First-principles data

[r2SCAN] ZrCu2Zn [Fm-3m]: volume = 14.6 Å³/atom [observed: volume = 14.75 Å³/atom (diffraction)]